First-principles data

r2SCAN meta-GGA gives NaBr2 (space group C2/m, no. 12) a calculated density of 3.33 g cm⁻³, a formation energy with respect to competing phases of 24 meV per atom and a cohesive energy of the solid of 2.43 eV/atom.
DFT (PBE) gives TmNi2Be3 (space group P6/mmm, no. 191) a calculated density of 7.20 g cm⁻³, a formation energy with respect to competing phases of 8 meV per atom and a DOS(EF) of 0.46 per eV per atom.
r2SCAN meta-GGA gives CeZnAsN (space group R-3m) a net magnetization of 0.00 μB/atom.
HSEsol gives SrGeB2Se6 (space group P1, no. 1) a net magnetization of 0.00 μB/atom.
DFT (PBE) gives Mn2Fe3ZnGe2 (space group R3m, no. 160) a net magnetization of 0.18 μB/atom.
G0W0 from r2SCAN gives Cs2LiYBi2 (space group P-4m2, no. 115) (start: r²SCAN) a lowest direct r2SCAN+G0W0 bandgap of 2.29 eV and a r2SCAN-based G0W0 direct–fundamental gap difference of 0.07 eV.
r2SCAN meta-GGA gives CsAu3S2 (space group P-3m1, no. 164) a high-frequency dielectric constant ε∞ (r2SCAN) of 5.58.
r2SCAN meta-GGA predicts that NaB3CN2 (space group Pm, no. 6) (ISPIN = 1) has an E_f of -0.85 eV/atom.
r2SCAN+U gives Sr4Co3O9 (space group Cm, no. 8) a calculated Eg^dir of 1.42 eV.
DFT (PBE) gives SrGaSnH (space group P3m1) an average volume per atom of 22.6 Å³/atom. Experimentally, it has a volume of 22.59 Å³/atom (diffraction).
DFT (PBE) gives Heusler Pd2TiAl an average volume per atom of 15.3 Å³/atom.
HSE06 hybrid DFT predicts that Cs2WSe4 (space group I4_1/a, no. 88) has a calculated Eg^dir of 2.83 eV.
r2SCAN meta-GGA predicts that BaGaGeH (space group P3m1) has an E_f of -0.62 eV/atom.
r2SCAN+D4 predicts that (C2H4O)(Br2) (space group Cmcm, no. 63) has a calculated energy gap of 2.60 eV.
r2SCAN meta-GGA predicts that Cs2HgPdF6 (space group I4/mmm, no. 139) (ISPIN = 1) has a calculated density of 5.89 g cm⁻³ and a cohesive energy of the solid of 3.28 eV/atom.
r2SCAN+rVV10 predicts that CsTl4BrF4 (space group R-3m) has a calculated density of 7.55 g cm⁻³, a formation energy with respect to competing phases of 73 meV per atom and a cohesive energy of the solid of 3.37 eV/atom.
r2SCAN+U predicts that RbNiF4 (space group P-62m, no. 189) has a maximum magnetic moment on an individual atom of 0.92 Bohr magnetons, a saturation magnetization of 0.00 T and an energy advantage of parallel spin alignment over the best alternative arrangement of -60 meV per magnetic atom.
DFT (PBE) gives Pr2Co2Al (space group Immm, no. 71) an average volume per atom of 20.3 Å³/atom. In the lab, it shows a volume of 20.26 Å³/atom (diffraction).
HSEsol predicts that NaTlSe2 (space group I-42d, no. 122) has an average volume per atom of 31.0 Å³/atom.
DFT (PBE) gives CuAlF6 (space group R32) an average volume per atom of 11.0 Å³/atom.
r2SCANh gives zincblende copper monobromide a calculated Eg^dir of 1.79 eV, a calculated density of 5.23 g cm⁻³ and a formation energy with respect to competing phases of -30 meV per atom. Experimentally, it has a band gap of 3.08 eV and a density of 5.137 g/cm³ (γ, 289 K, pycnometry).
r2SCAN meta-GGA predicts that Pt2NiGe (space group Fmmm) has an E_f of -0.32 eV/atom.
r2SCAN+rVV10 gives CsMnH3 (space group R-3m, no. 166) an average volume per atom of 16.8 Å³/atom.
HSE06 hybrid DFT predicts that NaY2TeBr5 (space group Pm, no. 6) has a calculated Eg^dir of 2.42 eV.